Calculated properties

Within DFT-HSE06, ordered CaHf<sub>0.5</sub>Zr<sub>0.5</sub>GeO<sub>5</sub> (P-1) (remark: doubtful: the cells may differ in a second way, such as a distortion that only some of them made, so their differences needn't come from the stated change) is found to have a volume of 13.3 Å³ per atom.
TaZrSi (P4/nmm) was studied in optB88-vdW, where its volume equals 18.3 Å³ per atom.
Within DFT-r2SCAN, SrCaO2 (R-3m) (-3% biaxial strain in the (11-20) plane) is found to have a volume of 14.9 Å³ per atom.
TaPt8 (I4/mmm) (+1.6% uniaxial strain along [100]) was studied in r2SCAN+D3(BJ)-ATM, where its volume equals 15.4 Å³ per atom.
Within DFT-PBEsol, InSc<sub>2</sub>MgN (P4/mmm) is found to have a volume of 16.9 Å³ per atom.
ordered Zn<sub>0.75</sub>Hg<sub>0.25</sub>S<sub>0.75</sub>Se<sub>0.25</sub> (Pm) was studied in Stillinger-Weber (force field), where its volume equals 21.9 Å³ per atom.
In experiments on GaFe3 (Pm-3m) at ambient pressure, the volume is 12.45 Å³/atom (diffraction). Within DFT-r2SCAN, D03 GaFe<sub>3</sub> (at a pressure of 6 GPa) is found to have a volume of 11.8 Å³ per atom.
Within r2SCAN+D3(BJ), Zr3SeS5 (R3) (-0.5% biaxial strain in the (0001) plane) is found to have a volume of 23.1 Å³ per atom.
Cu<sub>3</sub>BS<sub>4</sub> (I-42m) was studied in DFT-PBEsol, where its volume equals 15.3 Å³ per atom.
BiSeO (I4/mmm) was studied in DFT-PBEsol, where its volume equals 20.3 Å³ per atom.
PdNa<sub>2</sub>C<sub>2</sub> (P-3m1) was studied in DFT-r2SCAN, where its volume equals 17.8 Å³ per atom.
LuGe<sub>2</sub>TaO<sub>8</sub> (I-4) was studied in PET-MAD-S 1.6 (machine-learned potential), where its volume equals 10.3 Å³ per atom.
InSbS<sub>3</sub> (C2/m) was studied in rVV10, where its volume equals 25.3 Å³ per atom.
Within optB88-vdW, AlSiS (R-3m) (at 1 GPa) is found to have a volume of 21.6 Å³ per atom.
Within DFT-r2SCAN, ZnSc<sub>2</sub>BaSe<sub>5</sub> (I4/mcm) is found to have a volume of 23.4 Å³ per atom.
Within DFT-r2SCAN, ordered GaSb<sub>0.25</sub>As<sub>0.75</sub> (Cm) is found to have a volume of 24.2 Å³ per atom.
Al<sub>3</sub>Ag (P4/nmm) was studied in rev-vdW-DF2, where its volume equals 16.6 Å³ per atom.
Within MACE-MPA-0 (machine-learned potential), Ga<sub>3</sub>In<sub>2</sub>P<sub>3</sub>Se<sub>3</sub> (Pmm2) is found to have a volume of 25.0 Å³ per atom.
Within DFT-PBEsol, Sn2SiGe2 (R3m) (at 4 GPa) is found to have a volume of 25.1 Å³ per atom.
Within DFT-HSE06, Cs<sub>2</sub>GeClBr<sub>5</sub> (I4mm) is found to have a volume of 36.2 Å³ per atom.
Within DFT-HSE06, Rh<sub>2</sub>Cu (I4/mmm) is found to have a volume of 13.2 Å³ per atom.
Within r2SCAN+D4, ordered HgS<sub>0.75</sub>Te<sub>0.125</sub>Se<sub>0.125</sub> (Pm) is found to have a volume of 27.2 Å³ per atom.
Experiment gives BAs (F-43m) a volume of 13.63 Å³/atom (diffraction). cubic BAs (F-43m) was studied in CHGNet 0.3.0 (machine-learned potential), where its volume equals 14.2 Å³ per atom.
Within r2SCAN+SOC, CuPdSr<sub>2</sub> (R3m) ((11-20) in-plane biaxial strain of -1%) is found to have a volume of 31.8 Å³ per atom.